First-principles data

hybrid DFT (HSE06) gives Ag2CdS4Si (Pmn21) ((010)-plane biaxial strain: +0.8%) a lattice parameter a of 7.757 Å, a b-axis lattice constant of 7.016 Å, a cell parameter along the c axis of 6.665 Å, a mass per unit volume of 4.436 g cm⁻³, a mean nearest-neighbor separation of 2.289 Å and a minimum distance from Ag to its nearest neighbors of 2.550 Å. Experimentally, Ag2CdS4Si (Pmn21) has a = 7.957 Å (single crystal, 294 K, single-crystal X-ray diffraction, on the paper's own axes).
r2SCAN+D4 predicts that Ra2SrCaBr8 (C2/m) has a theoretical bandgap of 4.65 eV.
SevenNet-l3i5 (machine-learned potential) gives GePt2SiTi2 (P-4m2) ((001)-plane biaxial strain: -2.4%) an E_strained − E_unstrained of 8.500 meV atom⁻¹ and a half-trace of the in-plane stress tensor (compression negative) of -3.194 GPa.
hybrid DFT (HSE06) predicts that Mg2CdZnSe4 (R3m) (on the lattice of Mg2CdZnS4) has a theoretical smallest direct gap of 2.702 eV.
BEEF-vdW predicts that PbSSe2TeZn3 (Pm) has an ω_max(Γ) of the simulation cell of 282.9 cm^-1 and a formation energy referenced to the Pm phases of PbZn3TeSe3 and PbZn3TeS3 of -8.725 meV atom⁻¹.
DFT (PBEsol) gives FeRuRhGe (iron ruthenium rhodium germanide) (F-43m) a density of states N(E) averaged over approximately EF ± 0.2 eV of 0.817 states/eV per atom, a ⟨vF⟩ of 2.006 10⁵ m/s, a spin polarisation of the electronic states near the Fermi level of -72.16 % and a maximum spin magnetic moment on a single atom of 3.060 Bohr magnetons.
DFT (r2SCAN) gives CsCoO2 (cesium cobalt oxide) (P4/nmm) (remark: not the ground state; doubtful: two programs disagree under PBEsol) a lowest q = 0 optical phonon frequency ν_opt (minus sign if imaginary) of 55.83 cm^-1.
PET-MAD-S 1.6 (machine-learned potential) predicts that Ag2Br3IK6 (C2) has a bulk modulus B0 of 12 GPa.